| Compound | Space group | System | Method | Remark | Result | experimental value |
|---|---|---|---|---|---|---|
| NbWS4 | No. 8 | isolated sheet, 2 layers | r²SCAN+rVV10 | - | workfunction 6.12 eV | - |
| (100) rutile vanadium dioxide surface | No. 136 | 6.8 Å film | DFT (LDA) | - | γ_surf 1.01 J/m2 | - |
| Ta3NbC4 | No. 139 | neutral C vacancy defect (next to 1 Nb and 5 Ta), 32-atom cell | DFT (PBEsol) | - | electronic DOS in a window of about ±0.4 eV centered on the Fermi energy 0.325 states/eV per atom | - |
| (001) Sc4InN5 surface | No. 87 | 6.8 Å film | DFT (PBE) | - | calculated E_g (direct) 1.210 eV | - |
| wurtzite BeO | P63mc | (10-10) surface, 7.0 Å film | AM05 | - | ionization energy 7.45 eV | - |
| TiNiGe | Pnma | (010) surface, 3.8 Å film | DFT (r2SCAN) | - | γ_surf 2.00 J/m2 | - |
| Fe3Co2Ni | P4/mmm | (110) surface, 6.0 Å film | MACE-MPA-0 (machine-learned potential) | - | γ_surf 2.19 J/m2 | - |
| WMo3SeTe7 | P3m1 | Cl substituting for Te (site 5 of 7), 1 in 28 | rVV10 | - | ΔE_sub -0.36 eV | - |
| NaCrSe2 | No. 166 | - | DFT (PBEsol) | - | lattice parameter along the a axis 3.718 angstrom; lattice parameter c 20.24 angstrom | a = 3.729, c = 20.48 Å (rhombohedral) |
| VSSe | - | isolated sheet | DFT (PBE) | - | lattice parameter along the a axis 3.283 angstrom; avg. NN distance r_NN 2.405 angstrom; vertical height h between the lowest and highest atoms 3.038 angstrom; average distance between V and its 6 nearest neighbours 2.431 angstrom | - |
| Zr3Si3N8 | No. 146 | neutral Si vacancy defect, 28-atom cell, from the pure elements | DFT (PBEsol) | - | defect formation energy 6.68 eV | - |
| (110) CuSn4 surface | No. 68 | 8.3 Å film | MS2 | - | electronic DOS in a window of about ±0.2 eV centered on the Fermi energy 0.390 states/eV per atom | - |
| VCr2Se2Te4 | No. 12 | - | rVV10 | - | lattice parameter along the a axis 13.88 angstrom; b lattice parameter 3.729 angstrom; lattice parameter c 9.027 angstrom; crystallographic density D_x 6.123 g cm⁻³; avg. NN distance r_NN 2.602 angstrom; β (conventional cell) 107.1 ° | - |
| (11-20) CuNiSeTe surface | No. 160 | 7.3 Å film | DFT (PBEsol) | - | γ_surf 0.33 J/m2 | - |
| GaAl2N3 | No. 3 | S dopant on a N site (next to 2 Al and 2 Ga), 1 in 12 | r²SCAN+D4 | doubtful: it includes the strain energy of another functional's geometry | ΔE_sub 3.39 eV | - |
| wurtzite CdS | P63mc | Bi substituting for S, 1 in 18 | AM05 | doubtful | calculated maximum gap around the Fermi energy 0.323 eV | undoped CdS (P63mc): band gap = 2.42 eV |